First-principles data

Crystal & Symmetry & Functional & Volume [Å^3/atom] & observed \\
\hline
hexagonal Ti2Sn & P6_3/mmc & DFT-PBE & 18.4 & volume 17.81 Å³/atom (diffraction) \\
monoclinic LaGdFeSi2 & C2/m & DFT-PBE & 20.9 & - \\
MgV4S5 & P-1 & r²SCAN+rVV10 & 16.3 & - \\
tetragonal AgScTe2 & P-42_1m & DFT-r2SCAN & 26.9 & - \\